Calculated properties

Calculations on KTaO3 in Pm-3m, no. 221 (at a pressure of 10 GPa) with PBEsol yield a lattice constant a of 3.932 Å, a density of 7.324 g/cm³, a mean distance to the nearest neighbour of 2.129 Å, a shortest distance from Ta to its first shell of neighbours of 1.966 Å, a longest distance from Ta to its first shell of neighbours of 1.966 Å and a change in volume of -4.343 %. In experiments on KTaO3 (Pm-3m) at ambient pressure, a = 3.989 Å (single crystal). In experiments on KTaO3 (perovskite, Pm-3m) at ambient pressure, the density is 6.97 g/cm³. With PET-MAD-S 1.6 (machine-learned potential), we obtain for zinc blende GaAs in F-43m, no. 216 (-1% (001) biaxial strain) an energy relative to the unstrained cell of 1.616 meV/atom and a mean in-plane stress, positive in tension of -1.113 GPa. With PBEsol, we obtain for antifluorite Rb2Te a calculated band gap of 1.90 eV. In the lab, Rb2Te (phase not stated) shows a band gap of 3.3 eV. With PBEsol, we obtain for beta-PbF2 a shear modulus (Hill average) of 24.18 GPa, a Young's modulus (Hill average) of 65.64 GPa, an elastic constant C11 of 113.0 GPa, an elastic constant C12 of 58.70 GPa and an elastic constant C44 of 22.37 GPa. Experiment gives it a shear modulus of 22.97 GPa (fluorite, 300 K, Hill average of single-crystal elastic constants, ultrasonic pulse), a Young's modulus of 60.6 GPa (β), a C11 of 96.1 GPa (at room temperature), a C12 of 47.2 GPa (fluorite, single crystal) and a C44 of 24.54 GPa (cubic, single crystal, 300 K). Calculations on zinc-blende CdTe in F-43m (+2.25% biaxial strain in the (111) plane) with LDA yield an energy relative to the unstrained cell of 7.676 meV/atom and a mean in-plane stress, positive in tension of 1.709 GPa. Calculations on Ti2FeRe in P4/mmm, no. 123 with LDA yield a volume of 13.3 Å³ per atom. With PBEsol, we obtain for zinc-blende ZnS in F-43m (at 6 GPa) an elastic constant C44 of 48.00 GPa, a Poisson's ratio (Hill average) of 0.358, a longitudinal speed of sound in a polycrystal of 5.768 km/s, a transverse speed of sound in a polycrystal of 2.715 km/s and an elastic Debye temperature of 347.4 K. In experiments on ZnS (F-43m) at ambient pressure, the longitudinal speed of sound is 5.4 km/s (from the elastic moduli and density). In experiments on ZnS (sphalerite, F-43m) at ambient pressure, the C44 is 43.6 GPa (single crystal, 298 K), the Poisson's ratio is 0.29 (CVD material) and the transverse speed of sound is 2.56 km/s (mean value for mineral). In experiments on ZnS (zincblende, F-43m) at ambient pressure, the Debye temperature is 315 K. Calculations on TiZr3N4 in P4/mmm (on the lattice of HfZr3N4) with PBEsol yield a phonon-limited resistivity at 300 K of 34.3 μΩ cm. With PBE0, we obtain for Al4P3As in R3m a calculated smallest direct gap of 3.705 eV. With vdW-DF-cx, we obtain for fcc Cu a density of states within about 0.2 eV of the Fermi level of 0.287 states/eV per atom, a mean Fermi velocity of 11.34 10⁵ m/s, a Drude plasma energy (mean over directions) of 9.259 eV and a resistivity times mean free path, ρλ (mean over directions) of 6.546 10⁻¹⁶ Ω m². In the lab, Cu (Fm-3m) shows a plasma energy of 9.3 eV (optical constants). Calculations on L11 NiCu in R-3m with PBEsol yield an elastic constant C13 of 116.2 GPa, an elastic constant C33 of 359.1 GPa, an elastic constant C44 of 66.09 GPa, a Poisson's ratio (Hill average) of 0.317, a longitudinal speed of sound in a polycrystal of 5.730 km/s and a transverse speed of sound in a polycrystal of 2.964 km/s. Calculations on wurtzite BP (-2.4% (11-20) biaxial strain) with SevenNet-0 (machine-learned potential) yield a volume of 11.4 Å³ per atom. Experiment gives unstrained BP (F-43m) a volume of 11.68 Å³/atom (diffraction).